Relaxed structures from a DFT study of Ru on Zr's site in ZrO2 (P42/nmc)

They can include metastable forms and reference structures, such as a clean host or a free molecule. Learned potentials proposed many of the starting structures, and made any amorphous part.

A periodic cell (O40RuZr19, charge -4), relaxed in DD-RSH-CAM with forces of up to 0.14 eV/Å left:
60
Lattice="3.6008 7.2017 -5.2272 3.6008 7.2017 5.2272 7.2017 -3.6008 -5.2272" pbc="T T T"
O 9.898 2.206 -8.386
O 8.249 4.462 -7.642
Zr 6.353 4.507 -6.497
Zr 9.897 4.723 -6.408
O 9.625 2.747 -5.777
O 6.556 2.669 -5.663
O 13.745 9.824 -5.675
O 6.251 6.312 -5.497
O 9.714 6.532 -5.388
O 11.667 8.201 -5.053
O 8.091 4.61 -4.956
O 8.085 0.797 -4.926
O 4.79 4.389 -4.852
O 7.817 8.135 -4.819
Zr 8.133 2.698 -4.061
Zr 11.689 6.378 -4.05
Zr 4.533 6.278 -4.016
Zr 8.076 9.915 -3.94
Zr 8.09 -0.99 -3.802
Zr 4.416 2.662 -3.75
Zr 8.084 6.387 -3.791
Zr 11.674 9.884 -3.839
O 9.94 2.882 -3.13
O 6.358 2.687 -2.981
O 9.871 10.225 -2.997
O 6.249 6.094 -2.908
O 9.976 6.071 -2.899
O 6.256 -0.707 -2.829
O 2.545 2.688 -2.787
O 6.317 9.96 -2.825
O 4.137 7.881 -2.573
O 8.196 1.12 -2.412
O 8.368 8.083 -2.444
O 11.519 8.115 -2.385
O 8.097 4.488 -2.315
O 8.108 11.857 -2.251
O 4.477 4.28 -2.19
O 4.505 1.167 -2.146
Zr 6.424 0.994 -1.421
Zr 9.953 4.397 -1.441
Zr 2.598 4.508 -1.334
Zr 6.305 4.555 -1.343
Ru 5.343 8.937 -1.296
Zr 6.285 11.583 -1.295
Zr 2.713 0.953 -1.2
Zr 9.839 7.997 -1.165
O 6.151 2.719 -0.303
O 9.884 6.158 -0.256
O 2.678 2.743 -0.221
O 6.353 6.09 -0.05
O 6.458 10.027 -0.011
O 0.988 0.921 0.246
O 8.233 4.336 0.22
O 4.333 8.088 0.306
O 4.273 4.574 0.383
O 8.37 8.069 0.484
Zr 8.128 6.155 1.193
Zr 4.694 6.287 1.416
O 6.492 6.285 2.44
O 4.601 7.901 2.916

A periodic cell (O40RuZr19, charge -2), relaxed in DD-RSH-CAM with forces of up to 0.11 eV/Å left:
60
Lattice="3.6008 7.2017 -5.2272 3.6008 7.2017 5.2272 7.2017 -3.6008 -5.2272" pbc="T T T"
O 9.919 2.722 -8.139
O 8.121 4.502 -7.53
Zr 10.055 4.509 -6.612
Zr 6.36 4.5 -6.471
O 6.313 2.659 -5.554
O 9.896 2.739 -5.553
O 9.939 6.275 -5.552
O 6.335 6.354 -5.552
O 13.55 9.853 -5.533
O 8.178 0.894 -4.899
O 4.631 4.523 -4.941
O 8.03 4.504 -4.899
O 8.144 8.099 -4.933
O 11.547 8.145 -4.885
Zr 8.147 -0.914 -3.914
Zr 4.453 2.747 -3.949
Zr 8.104 2.699 -3.915
Zr 4.52 6.319 -3.918
Zr 8.06 6.312 -3.912
Zr 11.689 6.334 -3.943
Zr 8.085 9.882 -3.919
Zr 11.704 9.899 -3.881
O 6.27 2.723 -2.96
O 9.938 2.678 -2.96
O 6.291 5.987 -3.024
O 6.314 10.213 -3.023
O 6.337 -0.941 -2.931
O 2.668 2.635 -2.923
O 9.871 6.341 -2.933
O 9.888 9.877 -2.912
O 4.531 0.901 -2.308
O 8.064 0.987 -2.285
O 4.404 4.429 -2.336
O 8.146 4.414 -2.286
O 4.62 8.088 -2.335
O 7.987 8.108 -2.335
O 11.687 8.099 -2.303
O 8.204 11.772 -2.337
Zr 2.703 0.899 -1.387
Zr 6.256 4.487 -1.419
Zr 9.753 8.091 -1.384
Zr 6.352 11.712 -1.418
Zr 6.303 0.927 -1.263
Zr 9.906 4.47 -1.262
Zr 2.646 4.5 -1.246
Ru 6.304 8.099 -0.858
O 2.672 2.646 -0.325
O 6.261 2.746 -0.305
O 6.331 6.071 -0.252
O 9.872 6.325 -0.324
O 6.28 10.127 -0.252
O 0.861 0.9 0.295
O 4.375 4.476 0.286
O 8.263 4.453 0.343
O 4.521 8.096 0.319
O 8.086 8.103 0.319
Zr 4.554 6.253 1.28
Zr 8.12 6.263 1.283
O 6.339 6.366 2.304
O 4.476 8.101 2.92

A periodic cell (O40RuZr19), relaxed in DD-RSH-CAM with forces of up to 0.12 eV/Å left:
60
Lattice="3.6008 7.2017 -5.2272 3.6008 7.2017 5.2272 7.2017 -3.6008 -5.2272" pbc="T T T"
O 9.955 2.79 -8.136
O 8.119 4.468 -7.53
Zr 10.022 4.479 -6.567
Zr 6.362 4.495 -6.514
O 6.271 2.7 -5.517
O 9.94 2.688 -5.516
O 6.287 6.297 -5.511
O 9.96 6.274 -5.521
O 13.468 9.924 -5.522
O 8.103 0.903 -4.929
O 4.407 4.493 -4.925
O 8.096 4.488 -4.918
O 8.103 8.077 -4.93
O 11.786 8.073 -4.916
Zr 8.158 -0.89 -3.917
Zr 4.494 2.709 -3.919
Zr 8.113 2.693 -3.899
Zr 4.542 6.294 -3.921
Zr 8.064 6.274 -3.905
Zr 11.687 6.284 -3.925
Zr 8.094 9.889 -3.922
Zr 11.719 9.889 -3.912
O 6.326 10.194 -2.974
O 6.355 -1.009 -2.909
O 2.688 2.642 -2.917
O 9.925 2.631 -2.905
O 6.297 2.771 -2.907
O 6.301 6.052 -2.934
O 9.873 6.411 -2.912
O 9.881 9.813 -2.908
O 4.552 0.884 -2.335
O 8.058 0.94 -2.303
O 4.449 4.456 -2.299
O 8.162 4.466 -2.299
O 4.715 8.111 -2.297
O 7.918 8.117 -2.295
O 11.72 8.138 -2.31
O 8.183 11.755 -2.294
Zr 6.326 11.704 -1.35
Zr 2.713 0.891 -1.341
Zr 6.312 0.88 -1.271
Zr 2.672 4.498 -1.29
Zr 6.298 4.478 -1.343
Zr 9.914 4.496 -1.268
Zr 9.824 8.11 -1.337
Ru 6.318 8.081 -1.104
O 2.727 2.691 -0.302
O 6.35 2.657 -0.294
O 9.871 6.308 -0.295
O 6.324 6.363 -0.27
O 6.306 9.811 -0.298
O 0.911 0.905 0.298
O 4.611 4.494 0.301
O 8.042 4.506 0.316
O 4.537 8.079 0.258
O 8.088 8.098 0.258
Zr 4.532 6.269 1.322
Zr 8.139 6.293 1.307
O 6.339 6.351 2.329
O 4.474 8.109 2.892

A periodic cell (O40RuZr19, charge +4), relaxed in DD-RSH-CAM with forces of up to 0.22 eV/Å left:
60
Lattice="3.6008 7.2017 -5.2272 3.6008 7.2017 5.2272 7.2017 -3.6008 -5.2272" pbc="T T T"
O 9.88 2.825 -8.037
O 10.017 6.063 -8.002
O 8.04 4.434 -7.579
Zr 6.251 4.351 -6.68
Zr 9.9 4.439 -6.453
O 6.261 6.219 -5.628
O 13.439 9.984 -5.467
O 9.964 2.61 -5.425
O 6.293 2.753 -5.427
O 9.947 6.313 -5.378
O 7.971 0.912 -4.995
O 8.311 4.469 -4.986
O 11.887 8.027 -4.968
O 8.041 8.096 -4.949
O 6.287 6.08 -4.221
Zr 4.23 6.259 -4.065
Zr 8.128 -0.863 -3.974
Zr 8.104 2.685 -3.95
Zr 8.353 6.288 -3.966
Zr 8.014 9.959 -4.011
Zr 4.618 2.701 -3.929
Zr 11.727 6.296 -3.863
Zr 11.628 9.861 -3.889
O 6.289 10.203 -3.03
O 2.786 2.659 -2.947
O 9.853 2.718 -2.814
O 6.332 2.808 -2.808
O 9.974 6.471 -2.758
O 9.762 9.768 -2.817
O 8.023 0.937 -2.386
O 4.597 4.696 -2.428
O 8.061 4.751 -2.35
O 8.111 11.79 -2.43
O 4.614 0.846 -2.341
O 11.767 8.184 -2.347
O 4.868 7.895 -2.248
O 7.752 7.892 -2.24
Zr 2.748 1.003 -1.395
Zr 2.793 4.575 -1.393
Zr 6.261 11.768 -1.424
Zr 6.344 0.832 -1.268
Zr 6.347 4.314 -1.263
Zr 9.89 4.572 -1.281
Zr 9.932 8.087 -1.225
Ru 6.3 8.035 -1.113
O 6.306 6.427 -0.473
O 6.258 9.655 -0.481
O 2.748 2.777 -0.36
O 6.396 2.578 -0.209
O 9.851 6.289 -0.174
O 4.699 4.518 0.203
O 7.83 11.601 0.162
O 0.92 0.922 0.266
O 7.945 4.524 0.293
O 4.49 8.09 0.285
O 8.127 8.102 0.298
Zr 4.461 6.302 1.369
Zr 8.209 6.264 1.41
O 6.321 6.385 2.282
O 4.478 8.157 2.888

A periodic cell (O40RuZr19, charge +4, net moment 2 μB), relaxed in DD-RSH-CAM:
60
Lattice="3.6008 7.2017 -5.2272 3.6008 7.2017 5.2272 7.2017 -3.6008 -5.2272" pbc="T T T"
O 9.885 2.848 -8.04
O 10.01 6.052 -8.013
O 8.019 4.435 -7.579
Zr 6.235 4.352 -6.676
Zr 9.853 4.439 -6.448
O 6.266 6.224 -5.629
O 13.442 9.976 -5.476
O 9.956 2.611 -5.432
O 6.306 2.752 -5.429
O 9.941 6.317 -5.392
O 7.973 0.907 -4.988
O 8.308 4.47 -4.991
O 11.872 8.043 -4.965
O 8.043 8.095 -4.941
O 6.294 6.089 -4.218
Zr 4.228 6.247 -4.072
Zr 8.119 -0.874 -3.964
Zr 8.364 6.278 -3.97
Zr 8.01 9.953 -4.006
Zr 4.604 2.697 -3.945
Zr 8.1 2.682 -3.933
Zr 11.75 6.296 -3.887
Zr 11.628 9.861 -3.893
O 6.283 10.159 -2.986
O 2.791 2.669 -2.928
O 9.856 2.715 -2.824
O 6.329 2.814 -2.813
O 9.979 6.492 -2.77
O 9.756 9.748 -2.812
O 8.022 0.937 -2.386
O 4.599 4.701 -2.434
O 8.069 4.753 -2.353
O 8.106 11.784 -2.438
O 4.609 0.85 -2.349
O 4.93 7.879 -2.269
O 7.688 7.887 -2.257
O 11.787 8.191 -2.34
Zr 2.745 1.004 -1.395
Zr 2.811 4.569 -1.391
Zr 6.263 11.746 -1.418
Zr 6.336 0.848 -1.272
Zr 6.346 4.335 -1.255
Zr 9.896 4.565 -1.286
Zr 9.98 8.085 -1.213
Ru 6.296 8.049 -1.143
O 6.303 6.423 -0.41
O 6.272 9.676 -0.384
O 2.747 2.777 -0.346
O 6.379 2.591 -0.207
O 9.863 6.283 -0.181
O 4.679 4.511 0.203
O 7.854 11.612 0.156
O 0.922 0.916 0.277
O 7.953 4.512 0.292
O 4.476 8.097 0.258
O 8.144 8.101 0.275
Zr 4.474 6.306 1.342
Zr 8.188 6.269 1.379
O 6.317 6.392 2.291
O 4.479 8.164 2.881

A periodic cell (O40RuZr19, charge +4, atomic moments summing to 1.8 μB), relaxed in r2SCAN with forces of up to 0.29 eV/Å left:
60
Lattice="3.6008 7.2017 -5.2272 3.6008 7.2017 5.2272 7.2017 -3.6008 -5.2272" pbc="T T T"
O 9.873 2.844 -8.018
O 10.006 6.057 -8.01
O 8.016 4.432 -7.606
Zr 6.23 4.361 -6.655
Zr 9.868 4.447 -6.47
O 6.28 6.231 -5.623
O 13.426 9.977 -5.453
O 9.962 2.632 -5.407
O 6.311 2.749 -5.403
O 9.965 6.322 -5.39
O 7.99 0.913 -5.006
O 8.287 4.484 -5.024
O 8.03 8.094 -4.969
O 11.868 8.053 -4.984
O 6.298 6.084 -4.177
Zr 8.123 -0.872 -3.971
Zr 4.233 6.265 -4.048
Zr 8.369 6.288 -3.971
Zr 8.012 9.941 -3.987
Zr 4.595 2.702 -3.942
Zr 8.1 2.703 -3.933
Zr 11.759 6.309 -3.884
Zr 11.626 9.866 -3.889
O 2.796 2.702 -2.891
O 6.281 10.068 -2.909
O 9.866 2.721 -2.806
O 6.319 2.794 -2.785
O 9.987 6.474 -2.756
O 9.749 9.724 -2.79
O 8.097 11.757 -2.461
O 4.6 0.848 -2.375
O 8.035 0.929 -2.412
O 4.604 4.719 -2.442
O 8.066 4.726 -2.389
O 11.782 8.188 -2.358
O 4.879 7.844 -2.311
O 7.721 7.842 -2.3
Zr 2.737 1.003 -1.377
Zr 2.808 4.569 -1.37
Zr 6.261 11.739 -1.399
Zr 6.334 0.859 -1.285
Zr 6.342 4.348 -1.257
Zr 9.892 4.555 -1.296
Ru 6.289 8.076 -1.162
Zr 9.965 8.087 -1.227
O 6.299 6.413 -0.406
O 2.724 2.782 -0.298
O 6.294 9.729 -0.338
O 6.367 2.598 -0.182
O 9.863 6.282 -0.168
O 7.893 11.635 0.142
O 0.946 0.911 0.244
O 4.653 4.505 0.189
O 4.516 8.111 0.221
O 8.121 8.107 0.242
O 7.962 4.518 0.264
Zr 4.476 6.311 1.336
Zr 8.179 6.272 1.369
O 6.311 6.374 2.32
O 4.485 8.156 2.852
